DFT results

ZrTeS$_4$, neutral tellurium-site vacancy in a sheet, 36 atoms per supercell | DFT (LDA) | VBM depth below vacuum 6.73 eV
body-centered tetragonal Sn in I4/mmm, no. 139 | r2SCAN+SOC | mean atomic volume 27.2 A^3/atom; vs experiment: volume 29.51 Å³/atom (diffraction)
NiIn2GeO6 in R3, neutral Ge-on-Ni antisite, 40-atom cell, from the pure elements | DFT (PBEsol) | ΔE$_f$ 0.13 eV
La2S3 in C2/m, (010) surface, 12.6 Å film | DFT (r2SCAN) | electron affinity (EA) 2.51 eV
Y$_2$Ag in P$\bar{6}$2m, no. 189 | DFT (r2SCAN) | calculated density 5.740 g/cm^3 | average distance from each atom to its closest neighbor 2.931 angstrom | unit cell dimension a 7.574 angstrom | c-axis lattice parameter 4.991 angstrom | mean bond length at the Y site for 4-fold coordination 3.162 angstrom
BaRhCu$_2$ in R3m, no. 160 | DFT (PBEsol) | mean atomic volume 21.1 A^3/atom
ZrMnGe in Pnma, no. 62 | DFT (PBEsol) | total magnetic moment per atom 0.56 μB/atom
Ta3Co in Pm-3n, Ni substituting for Co, 1 in 8 | PBEsol+SOC | DOS near E$_F$ (about ±0.4 eV) 0.808 states/eV per atom
Ti$_4$AuSbN$_2$ in P$\bar{6}$m2, no. 187, neutral antimony-site vacancy, 32-atom cell, chemical potentials of the pure elements | DFT (r2SCAN) (remark: doubtful: the cell, or its vacuum, may be too small for this result) | ΔE$_f$ 0.30 eV
ZrMoAl$_6$ in P4/mmm, no. 123, substitutional yttrium on the zirconium site, on 1 of 4 sublattice sites | r2SCAN-L | substitution energy 1.06 eV
YPt$_4$Ga$_2$Al in R$\bar{3}$m, no. 166, substitutional indium on the aluminum site, on 1 of 4 sublattice sites | DFT (PBEsol) (remark: doubtful: two programs disagree under PBEsol) | substitution energy 1.98 eV
Mg$_2$Sc$_2$Zr, (001) slab, with a thickness of about 11 Å, orientation given in the ordered crystal's own axes | vdW-DF-cx | DOS near E$_F$ (about ±0.2 eV) 1.136 states/eV per atom
Sr$_4$In$_2$Ga in R$\bar{3}$m, no. 166, (10$\bar{1}$1) face, 9.5 Å thick film | PET-MAD-S 1.6 (machine-learned potential) | specific surface energy 0.69 J m-2
WMo in Amm2, no. 38, (0 1 0) face, 4.4 Å thick film | DFT (r2SCAN) | specific surface energy 3.13 J m-2
K$_3$VO$_8$ in I$\bar{4}$2m, no. 121 | hybrid DFT (HSE06) (remark: doubtful) | theoretical largest eigenvalue gap in the neighborhood of the Fermi level 3.058 eV
Ba2Au2SnAs in P-6m2, (11-20) surface, 4.6 Å film | DFT (r2SCAN) | specific surface energy 0.65 J m-2
LiCdBO3 in P-6 | r2SCAN+rVV10 | theoretical largest eigenvalue gap in the neighborhood of the Fermi level 2.668 eV | theoretical E$_{gap}$ (HOMO-LUMO) 2.668 eV
post-titanite CaGe$_2$O$_5$ | vdW-DF-C09 (remark: doubtful: it includes the strain energy of another functional's geometry) | enthalpy of formation -2.24 eV per atom
L21 ZrCo$_2$Al, substitutional gallium on the aluminum site, on 1 of 8 sublattice sites | DFT (r2SCAN) | substitution energy 0.35 eV
LaCu$_2$Sb$_2$Se$_2$O$_4$ in Fmmm, no. 69, substitutional nickel on the copper site, on 1 of 6 sublattice sites | r2SCAN+rVV10 | DOS near E$_F$ (about ±0.4 eV) 0.271 states/eV per atom | electron spin polarization in an energy window around E$_F$ -6.47 % | net spin magnetic moment per cell 1.188 Bohr magnetons | highest spin moment of any atom 0.933 Bohr magnetons
TiSiGe in Fdd2, no. 43, neutral titanium-site vacancy, 36-atom cell, chemical potentials of the pure elements | DFT (LDA) (remark: doubtful: it includes the strain energy of another functional's geometry) | ΔE$_f$ 3.87 eV
ZrPd3 in I4/mmm | EAM (force field) | B$_0$ 160 GPa
LiNi2P2 in I4/mmm, neutral Ni vacancy, 25-atom cell | hybrid DFT (HSE06) | DOS near E$_F$ (about ±0.4 eV) 0.371 states/eV per atom
IrS2O8 in C2/m, Cl substituting for O (site 1 of 3), 1 in 24 | rVV10 | net spin magnetic moment per cell 2 Bohr magnetons | highest spin moment of any atom 0.434 Bohr magnetons
La$_2$YGa$_3$N$_6$ in C2, no. 5 | vdW-DF (remark: doubtful: it includes the strain energy of another functional's geometry) | enthalpy of formation -1.07 eV per atom
PtAgCu$_2$ in P4/mmm, no. 123 | DFT (PBEsol) | DOS near E$_F$ (about ±0.4 eV) 0.428 states/eV per atom
CaPd$_4$Sn$_2$ in I4/mcm, no. 140, (1 0 1) face, 11.6 Å thick film | DFT (r2SCAN) | average distance from each atom to its closest neighbor 2.693 angstrom | slab thickness between the outermost nuclei 10.99 angstrom | closest atom–atom distance 2.620 angstrom
Ag$_4$CuIn in P4/mmm, no. 123, (1 1 0) face, 8.4 Å thick film | hybrid DFT (HSE06) | DOS near E$_F$ (about ±0.2 eV) 0.319 states/eV per atom
Pb$_4$MgS$_3$Se$_2$ in I4mm, no. 107 | evGW@r2SCAN | theoretical band gap 1.30 eV
AuSnSb in Pbca, no. 61, (0 0 1) face, 6.6 Å thick film | DFT (r2SCAN) | specific surface energy 0.33 J m-2
Y$_4$As$_3$Te in P6$_3$/mmc, no. 194 | DFT (r2SCAN) | DOS near E$_F$ (about ±0.4 eV) 0.248 states/eV per atom
Cd$_4$HgS$_5$ in Imm2, no. 44 | Stillinger-Weber (force field) | Hill-averaged shear modulus G$_H$ 37.66 GPa | Hill Young's modulus E$_H$ 94.08 GPa | isotropic Poisson ratio (VRH) 0.249 | aggregate compressional wave velocity V$_P$ 4.565 km s⁻¹ | transverse sound velocity v$_t$ of the polycrystalline aggregate 2.639 km s⁻¹ | θ$_D$ from the mean sound velocity 298.7 K